{"formula": "AlAs2Ga", "sg": "P3m1", "xc": "HSE06@PBE", "theoretical E_g^dir [eV]": 1.716}
{"formula": "GeO6Si2", "sg": "C222", "case": "(001) biaxial strain, ε = +0.5%", "xc": "HSE06@PBE", "theoretical E_g^dir [eV]": 6.774}
{"formula": "Sc2InGaO6", "sg": "R32", "case": "R32 order with 100% unlike pairs", "xc": "DFT (PBE)", "mass density [g/cm³]": 5.182, "nearest-neighbor distance averaged over all atoms [Å]": 2.062, "lattice constant a [Å]": 5.337, "lattice parameter c [Å]": 28.88}
{"formula": "AsGa", "case": "(001) biaxial strain, ε = -2.4%", "xc": "DFT (PBE)", "remark": "doubtful: the gap is so narrow that the bands may be inverted", "effective mass of electrons [mₑ]": 0.02, "measured": "unstrained AsGa (zincblende, F-43m): electron mass 0.068 m_e (300 K)"}
{"formula": "Al2LaO6Sc", "sg": "R32", "xc": "DFT (PBEsol)", "E_form [eV atom⁻¹]": -3.33}
{"formula": "AsLaTe", "sg": "Pnma", "case": "(001) biaxial strain, ε = +1.2%", "xc": "PET-OMat-S (machine-learned potential)", "volume [Å³ per atom]": 29.4, "measured": "unstrained AsLaTe (Pnma): volume 28.05 Å³/atom (153 K, diffraction)"}
{"formula": "L12 LaPd3", "sg": "Pm-3m", "xc": "DFT (PBEsol)", "mean Fermi velocity ⟨v_F⟩ [10⁵ m/s]": 7.402, "arithmetic mean of the Voigt and Reuss shear moduli [GPa]": 53.56, "Young's modulus (Voigt–Reuss–Hill average) [GPa]": 141.4, "elastic stiffness coefficient c11 [GPa]": 193.5, "elastic stiffness coefficient c12 [GPa]": 100.1, "elastic stiffness coefficient c44 [GPa]": 58.68}
{"formula": "GaAlB2N4", "sg": "Pmm2", "xc": "DFT-LDA", "remark": "doubtful", "hole conductivity effective mass (directional harmonic mean) [mₑ]": 1.151}
{"formula": "CoKNb2O7", "sg": "Pmc2_1", "xc": "PBE+U", "net spin moment [μ_B/atom]": 0.00}
{"formula": "Y3TiO6", "sg": "P-62m", "xc": "r2SCAN+rVV10", "net spin moment [μ_B/atom]": 0.09}
{"formula": "MoSe4W", "sg": "P-6m2", "case": "[0001] axis strained uniaxially by -2.25%", "xc": "CHGNet 0.3.0+D3(BJ) (machine-learned potential)", "volume [Å³ per atom]": 19.6}
{"formula": "C5W6", "sg": "C2/m", "case": "[100] axis strained uniaxially by +0.5%", "xc": "DFT-LDA", "maximum first-shell bond length around tungsten [Å]": 2.272, "average transverse strain [%]": -0.136}
{"formula": "AgAuPdSn", "sg": "Pm", "xc": "vdW-DF-cx", "volume [Å³ per atom]": 17.9}
{"formula": "Fe4Ga2NbTa", "sg": "R-3m", "xc": "DFT (PBE)", "mass density [g/cm³]": 10.23, "nearest-neighbor distance averaged over all atoms [Å]": 2.559, "lattice constant a [Å]": 4.180, "lattice parameter c [Å]": 20.48, "mean distance d_avg of the 8 nearest atoms from the Ga site [Å]": 2.560}
{"formula": "CaSi2", "sg": "P6/mmm", "case": "same cell size and shape as BaSi2", "xc": "PBE+D3(BJ)", "mean density of states in a window of roughly ±0.2 eV centred on E_F [states/eV per atom]": 0.565, "mean Fermi velocity ⟨v_F⟩ [10⁵ m/s]": 7.209, "elastic stiffness coefficient c11 [GPa]": 20.09, "elastic stiffness coefficient c12 [GPa]": 78.36, "elastic stiffness coefficient c13 [GPa]": 4.89, "elastic stiffness coefficient c33 [GPa]": 22.78}
{"formula": "Al3GaN4", "sg": "P-43m", "xc": "PET-OMAD-S (machine-learned potential)", "E_form [eV atom⁻¹]": -1.26}
{"formula": "YScAlN3", "sg": "P3m1", "xc": "MACE-MPA-0 (machine-learned potential)", "elastic stiffness coefficient c44 [GPa]": 115.7, "ν (Hill average)": 0.247, "longitudinal wave velocity of the polycrystalline aggregate [km s⁻¹]": 8.394, "aggregate shear-wave velocity V_S [km s⁻¹]": 4.866, "Debye temperature Θ_D from the average sound velocity [K]": 712.3}
{"formula": "SnGe2N4", "sg": "P21/m", "case": "-0.5% biaxial strain in the (100) plane", "xc": "r2SCAN meta-GGA", "maximum first-shell bond length around nitrogen [Å]": 2.050, "ε_zz (z normal to the (100) plane) [%]": 0.478}
{"formula": "O6PbSn2Sr", "sg": "P-6m2", "xc": "LAK", "remark": "doubtful", "hole conductivity effective mass (directional harmonic mean) [mₑ]": 1.315}
{"formula": "AsFe2Li2P", "sg": "P4mm", "case": "magnetic moments reversed on every other (001) plane", "xc": "DFT (PBE)", "net spin moment [μ_B/atom]": 0.00}
{"formula": "PtNiSi3", "sg": "P3m1", "xc": "PET-OMat-S (machine-learned potential)", "remark": "without LO-TO splitting", "highest optical phonon frequency at Γ [cm-1]": 340}
{"formula": "C2SiTi", "sg": "P3m1", "xc": "HSE03", "theoretical band gap [eV]": 1.53}
{"formula": "WSnS4", "sg": "P-6m2", "xc": "PBE+D3(BJ)", "mass density [g/cm³]": 6.122, "nearest-neighbor distance averaged over all atoms [Å]": 2.499, "lattice constant a [Å]": 3.359, "lattice parameter c [Å]": 11.96, "mean distance d_avg of the 6 nearest atoms from the Sn site [Å]": 2.542}
{"formula": "Al2C4Ti3W3", "sg": "P-3m1", "xc": "DFT (PBE)", "mean density of states in a window of roughly ±0.4 eV centred on E_F [states/eV per atom]": 0.356, "arithmetic mean of the Voigt and Reuss shear moduli [GPa]": 143.2, "Young's modulus (Voigt–Reuss–Hill average) [GPa]": 349.1, "elastic stiffness coefficient c11 [GPa]": 399.8, "elastic stiffness coefficient c12 [GPa]": 119.4, "elastic stiffness coefficient c13 [GPa]": 119.7}